Simulation summary

r²SCAN run on MgCaSi2O6 diopside finished: atomic volume = 11.0 Å³/atom; vs experiment: volume 10.93 Å³/atom (10 K, diffraction)
GGA-PBE run on In6Pd3Cu2Co (P2/m, No. 10) finished: calculated density = 8.346 g/cm³, mean nearest-neighbor separation = 2.701 Å, unit cell dimension a = 5.402 Å, cell parameter along the b axis = 9.065 Å, unit-cell parameter c = 5.541 Å, cell angle beta (conventional cell) = 118.9 degrees